{"formula": "ordered In0.75Ga0.25Se", "sg": "I422, tetragonal", "case": "P = 0.5 GPa", "xc": "HSEsol", "calculated band gap E_g [eV]": 0.41}
{"formula": "BaMgC2O6", "sg": "R-3m", "case": "started as R-3m", "xc": "PBE", "calculated band gap E_g [eV]": 4.06}
{"formula": "InTe", "sg": "I4/mcm", "case": "+3% biaxial strain in the (001) plane, other dimensions held", "xc": "LDA", "calculated band gap E_g [eV]": 0.00, "experiment": "unstrained InTe (tetragonal TlSe-type, I4/mcm): band gap 0.4 eV (77 K, scanning tunnelling spectroscopy)"}
{"formula": "wurtzite aluminum phosphide", "case": "(11-20) plane strained biaxially by -3.6%", "xc": "GW (G0W0@LDA)", "calculated band gap E_g [eV]": 2.00, "experiment": "unstrained AlP (phase not stated): band gap 2.45 eV (approximate)"}
{"formula": "SrBr2", "sg": "P42/mnm", "xc": "HSE06", "calculated band gap E_g [eV]": 5.67}
{"formula": "PtHfS2Se2", "sg": "P2/m, monoclinic", "case": "+2.25% [001]/[010] shear strain", "xc": "HSE03", "calculated band gap E_g [eV]": 0.87}
{"formula": "AlGaBN3", "sg": "P63mc, hexagonal", "xc": "HSE06", "calculated band gap E_g [eV]": 2.83}
{"formula": "cubic CsO4Cl", "sg": "F-43m", "case": "+0.8% biaxial strain in the (001) plane", "xc": "PW91", "calculated band gap E_g [eV]": 5.14}
{"formula": "ordered CdS0.2Te0.8", "sg": "R3m, rhombohedral", "xc": "PBEsol", "calculated band gap E_g [eV]": 0.26}
{"formula": "ZnSiS3", "sg": "Cc", "xc": "PBEsol", "calculated band gap E_g [eV]": 2.47}
{"formula": "ordered Al0.5In0.5N", "sg": "Pmma, orthorhombic", "xc": "HSE06@PBE", "calculated band gap E_g [eV]": 1.68, "experiment": "Al0.5In0.5N (alloy, wurtzite, P63mc): optical gap 2.56 eV (film, sputtered on sapphire, degenerate n-type 10^20-10^21 cm-3, Burstein-Moss shifted)"}
{"formula": "Ga3Se2S", "case": "sheet, -1.5% biaxial strain in its plane", "xc": "AM05", "calculated band gap E_g [eV]": 2.38}
{"formula": "MnY2BaO5", "sg": "Immm, orthorhombic", "case": "uniaxial [100] strain of +0.8%", "xc": "PBEsol", "calculated band gap E_g [eV]": 0.00}
{"formula": "ordered MgSe0.25Te0.75", "sg": "P-4m2, tetragonal", "xc": "MS2", "calculated band gap E_g [eV]": 2.77}
{"formula": "Sn2GeCdO4", "case": "sheet", "xc": "HSE06@PBE", "calculated band gap E_g [eV]": 2.21}
{"formula": "orthorhombic silicon diselenide", "case": "(001) plane strained biaxially by -1.5%", "xc": "PBEsol+D3", "remark": "doubtful: it relaxed to a cell whose proportions differ from the given one's by over 8%", "calculated band gap E_g [eV]": 1.27, "experiment": "unstrained SiSe2 (phase not stated): band gap 2.4 eV"}